* Ga2CrTeO8 (Cmmm), under biaxial strain of -1.2% in the (001) plane: LAK net magnetic moment 0.2 μB/atom
* AlInCr2O8 (P-3m1), on the lattice of ScInCr2O8: MS-PBEl calculated band gap 2.3 eV
* Sr3BiO6 (R-3): r2SCAN meta-GGA formation energy -2.2 eV/atom
* Rb2SiH6 (Fm-3m): TASK mean electron effective mass 0.47 m_e
* La2S2Te (I4/mmm): HSE06 hybrid DFT onset of strong absorption (10 per μm) 2.692 eV, reflectance at 589 nm 27.19 %, refractive index at 589 nm 3.176, extinction coefficient at 589 nm 0.095, refractive index at 193 nm 1.798, extinction coefficient at 193 nm 1.743
* SrCd6ZnAg3 (Amm2), at p = 6 GPa: HSEsol+SOC density of states within about 0.4 eV of the Fermi level 0.338 states/eV per atom
* NaSbF6 (Fm-3m): SevenNet-0 (machine-learned potential) volume 19 Å³/atom; vs measured: volume 17.13 Å³/atom (diffraction)
* LaAu4Sn3 (P4/mmm): DFT (PBEsol) (remark: without LO-TO splitting) highest zone-center phonon frequency 200 cm-1